Simulation summary

With PET-MAD-S 1.6 (machine-learned potential), we obtain for Ba4P2FCl (space group C2/m) a shear modulus (Hill average) of 15.25 GPa, a Young's modulus (Hill average) of 38.84 GPa, a Poisson's ratio (Hill average) of 0.273, a longitudinal speed of sound in a polycrystal of 3.410 km/s, a transverse speed of sound in a polycrystal of 1.904 km/s and an elastic Debye temperature of 197.1 K. Calculations on Ga₂BN₃ (space group R3, #146) with PET-MAD-S 1.6 (machine-learned potential) yield a shear modulus (Hill average) of 138.2 GPa, a Young's modulus (Hill average) of 347.3 GPa, an elastic constant C11 of 421.7 GPa, an elastic constant C12 of 156.2 GPa, an elastic constant C13 of 108.1 GPa and an elastic constant C33 of 555.5 GPa. Calculations on Fe (space group Fm3̄m, #225) with SevenNet-0 (machine-learned potential) yield a shear modulus (Hill average) of 53.97 GPa, a Young's modulus (Hill average) of 108.2 GPa, an elastic constant C11 of 48.54 GPa, an elastic constant C12 of 30.02 GPa, an elastic constant C44 of 138.7 GPa and a Poisson's ratio (Hill average) of 0.002. In the lab, Fe (Im-3m) shows a Young's modulus of 207 GPa (ingot iron). In the lab, Fe (bcc, Im-3m) shows a Poisson's ratio of 0.291. In the lab, Fe (cubic) shows a shear modulus of 79.52 GPa (298 K). With PET-OMat-S+D3(BJ) (machine-learned potential), we obtain for Sr₂CP₂Cl₂ (space group C2/m, #12) a shear modulus (Hill average) of 7.68 GPa, a Young's modulus (Hill average) of 21.39 GPa, a Poisson's ratio (Hill average) of 0.393, a longitudinal speed of sound in a polycrystal of 3.898 km/s, a transverse speed of sound in a polycrystal of 1.637 km/s and an elastic Debye temperature of 184.8 K. Calculations on Al₃InP₂Sb₂ (space group R3m, #160) with SevenNet-0 (machine-learned potential) yield a shear modulus (Hill average) of 20.57 GPa, a Young's modulus (Hill average) of 54.66 GPa, an elastic constant C11 of 87.70 GPa, an elastic constant C12 of 41.57 GPa, an elastic constant C13 of 33.64 GPa and an elastic constant C33 of 85.34 GPa. With LDA, we obtain for Sn₂SrCaO₆ (space group P4/mmm, #123) a shear modulus (Hill average) of 93.26 GPa, a Young's modulus (Hill average) of 237.5 GPa, an elastic constant C11 of 343.6 GPa, an elastic constant C12 of 91.83 GPa and an elastic constant C13 of 88.97 GPa. With MACE-MPA-0 (machine-learned potential), we obtain for trigonal Te (remark: doubtful: it relaxed to a cell whose proportions differ from the given one's by over 8%) a shear modulus (Hill average) of 10.02 GPa, a Young's modulus (Hill average) of 27.84 GPa, an elastic constant C11 of 73.74 GPa, an elastic constant C12 of 25.80 GPa, an elastic constant C44 of 5.08 GPa and a Poisson's ratio (Hill average) of 0.389. Experiment gives it a shear modulus of 16 GPa (trigonal), a Young's modulus of 41 GPa, a C11 of 34.4 GPa (single crystal), a C12 of 8.45 GPa (single crystal), a C44 of 31.8 GPa (single crystal) and a Poisson's ratio of 0.33 (hexagonal). With MACE-MPA-0 (machine-learned potential), we obtain for InSc5N6 (space group P-6m2) a shear modulus (Hill average) of 71.52 GPa, a Young's modulus (Hill average) of 186.3 GPa, a Poisson's ratio (Hill average) of 0.303, a longitudinal speed of sound in a polycrystal of 7.670 km/s, a transverse speed of sound in a polycrystal of 4.080 km/s and an elastic Debye temperature of 568.0 K.